Simulation summary

crystal	space group	case	functional	remark	result	experiment
wurtz-stannite copper zinc silicon sulfide	-	Ca at the Cu position (CaCu), 1 out of 8	LDA	-	computed widest gap near the Fermi level 0.984 eV; computed gap between filled and empty levels 0.000 eV	undoped Cu2ZnSiS4 (orthorhombic, wurtzite-derived, Pmn21): band gap 2.94 eV
Y8Ge5Te	I-4	neutral Te interstitial, 28-atom cell, from the pure elements	rev-vdW-DF2	doubtful: it includes the strain energy of another functional's geometry	formation energy 0.76 eV	-
CoAuS2	P2/c	Hg at the Au position (HgAu), 1 out of 8	r2SCAN	-	lattice constant a 6.824 Å; lattice constant b 3.368 Å; lattice constant c 5.888 Å; mean distance from the doped site to its 2 nearest neighbours 2.493 Å; change in volume per atom 0.912 %	-
Cu2SrBaS2F2	P4mm	neutral F-site vacancy (VF), 32-atom simulation cell	r2SCAN	-	largest spin moment on one atom 0.041 μB	-
SnZnCo	Ama2	-	TM	-	computed band gap 0.00 eV	-
Au6Sr2Ge3	P31m	neutral Au-site vacancy (VAu) (10-fold site), vs. pure elements, 33 atoms/cell	PET-OMAD-S (machine-learned potential)	doubtful: a label or description may not fit the structure that was computed	formation energy 0.76 eV	-
Rh2PdSn	I4/mmm	(100) surface, 4.1 Å film	mBEEF	-	work function 4.87 eV	-
USbTe	P4/nmm	-	HSE06	-	largest spin moment on one atom 2.722 μB	ordered moment 1.93 μB (tetragonal P4/nmm, single crystal, for U, magnetization)
Cu9NiPt2(0001) surface	P-3m1	t_film = 18.8 Å	HSE06	-	computed band gap 0.00 eV	-
BiAgOSe	P4/nmm	-	MACE-MPA-0 (machine-learned potential)	-	elastic constant C44 13.00 GPa; Poisson's ratio (Hill average) 0.356; longitudinal speed of sound in a polycrystal 3.403 km/s; transverse speed of sound in a polycrystal 1.608 km/s; elastic Debye temperature 200.2 K	-
4H-silicon carbide	P6_3mc	S at the C position (SC) (site 1 of 2), 1 out of 16	DSH	-	computed widest gap near the Fermi level 1.091 eV; computed gap between filled and empty levels 1.091 eV	undoped SiC (4H, P63mc): band gap 3.2 eV (indirect)
CoFe5Ge6	P2/m	Si at the Ge position (SiGe) (next to 2 Co and 4 Fe), 1 out of 12	r2SCAN	doubtful	density of states within about 0.4 eV of the Fermi level 0.563 states/eV per atom; spin polarisation near the Fermi level -9.27 %; net spin moment of the cell 16.97 μB; largest spin moment on one atom 2.307 μB	-
Zn2HgS2Te(100) surface	Imm2	t_film = 6.0 Å	HISS+SOC	doubtful: this k-mesh is coarse for a metal	ionization potential 6.28 eV	-
AuCsH3(100) surface	I4/mmm	t_film = 6.2 Å	HSEsol	-	ionization potential 6.01 eV	-
TaIr	Pmma	-	r2SCAN-L	-	density of states within about 0.4 eV of the Fermi level 0.769 states/eV per atom	-
ZnMoO4	P2/c	Rh substituting for Mo, 1 in 4	HSE06	-	lattice constant a 4.679 Å; lattice constant b 5.717 Å; lattice constant c 4.918 Å; mean distance from the doped site to its 4 nearest neighbours 1.877 Å; change in volume per atom -0.487 %	-
anticotunnite lithium oxide	-	Cr at the Li position (CrLi) (3-fold site), 1 out of 32	DD-r2SCANH	-	computed widest gap near the Fermi level 5.349 eV; computed gap between filled and empty levels 5.349 eV; net spin moment of the cell 5 μB; largest spin moment on one atom 3.856 μB	undoped Li2O (Fm-3m): band gap 8.0 eV (single crystal)
NbZrSb(100) surface	Pnma	t_film = 14.7 Å	mBEEF	-	work function 2.96 eV	-
TiPt2Cu	P4/mmm	-	LDA	-	computed band gap 0.00 eV	-
Ta2WN3	P-6m2	(11-20) surface, 5.8 Å film	PBEsol	-	density of states within about 0.2 eV of the Fermi level 0.543 states/eV per atom	-
FeTaGe	P6_3mc	Mo at the Ta position (MoTa), 1 out of 12	r2SCAN	-	lattice constant a 4.126 Å; lattice constant c 5.959 Å; mean distance from the doped site to its 14 nearest neighbours 2.841 Å; change in volume per atom -0.361 %	-
AlLa3Mg	Cmcm	-	BLYP	doubtful: it includes the strain energy of another functional's geometry	formation energy -0.18 eV/atom	-
inverse perovskite Sr3GeO(100) surface	Pnma	t_film = 10.6 Å	r2SCAN+D3(BJ)-ATM	-	surface energy 0.74 J/m2	-
Al8Mg3Ca	P3m1	neutral Al-site vacancy (VAl) (site 3 of 4), vs. pure elements, 36 atoms/cell	PBEsol+D3(BJ)	doubtful: it includes the strain energy of another functional's geometry	formation energy 1.06 eV	-